Computed values

When tetragonal YSc₃InN₅ in I4mm, no. 107 is calculated with GGA-PBEsol, the lattice constant a is 3.256 Å and the lattice constant c is 22.91 Å.

We ran GGA-PBE on a hexagonal WPb₂(0001) slab in P6₂22, no. 180 (5.1 Å film) and found that its density of states within about 0.2 eV of the Fermi level is 1.075 states/eV per atom.

When a neutral Ag vacancy in LiAgTa2O6 in R3 (40-atom cell, from the pure elements) is calculated with PET-OMat-S (machine-learned potential), the formation energy is -0.17 eV.

We ran DFT-LDA on an orthorhombic PtNiSi₂(100) slab in Pmn2₁, no. 31 (5.2 Å film) (remark: doubtful: it includes the strain energy of another functional's geometry) and found that its surface energy is 2.09 J/m².

We ran GGA-PBE on a tetragonal TiRuNiAl(110) slab in P4mm, no. 99 (4.3 Å film) and found that its mean distance to the nearest neighbour is 2.466 Å, its distance between the film's outermost nuclei is 2.399 Å and its shortest distance between two atoms is 2.459 Å.

When the (010) surface of Li2TaNbN4 in C2/m (7.6 Å film) is calculated with WC, the electron affinity is 3.64 eV.

When a two-dimensional (2D) nanosheet of Ge₂PBr is calculated with DFT-LDA, the electron affinity is 4.63 eV.

When a neutral Al vacancy (5-fold site) in BaAl4 in Immm (under -3% of biaxial strain in the (100) plane, 25-atom cell, Ba-rich) is calculated with GGA-PBEsol (remark: doubtful: it includes the strain energy of another functional's geometry), the formation energy is 0.90 eV.

When tetragonal LiBi in P4/mmm, no. 123 is calculated with GGA-PBE, the density of states within about 0.4 eV of the Fermi level is 0.316 states/eV per atom.

When a neutral In-on-Sc antisite defect in tetragonal ordered Sc₀.₂₅In₀.₇₅N in P4/mmm, no. 123 (under -3% of biaxial strain in the (001) plane, 32-atom cell) is calculated with HSE03, the theoretical widest gap near the Fermi level is 1.176 eV and the theoretical gap between filled and empty levels is 1.176 eV.

We ran GGA-PBEsol on a tetragonal Ti₂TaWN₂(110) slab in P4mm, no. 99 (4.3 Å film) and found that its work function is 3.91 eV.

When tetragonal Mn₂B in I4/mcm, no. 140 is calculated with GGA-PBE (remark: doubtful), the density of states within about 0.2 eV of the Fermi level is 0.872 states/eV per atom.

We ran GGA-PBEsol on tetragonal BaCa₂NSb in P4/mmm, no. 123 and found that its formation energy is -1.15 eV per atom.

Experimentally, bulk V4GaS8 (cubic lacunar spinel, F-43m) has a band gap of 0.26 eV (single crystal, 300 K, infrared reflectivity). When a cubic V₄GaS₈(001) slab (4.8 Å film) is calculated with GGA-PBEsol (remark: doubtful: the gap is so narrow that the bands may be crossed or inverted), the theoretical band gap is 0.04 eV.

When a two-dimensional (2D) nanosheet of tetragonal SnCuO₂ in P4mm, no. 99 (2 layers) is calculated with r²SCAN, the work function is 5.13 eV.

We ran PET-OMAD-S (machine-learned potential) on monoclinic Sn₂Ge₅C in Pm, no. 6 and found that its formation energy is 0.50 eV per atom.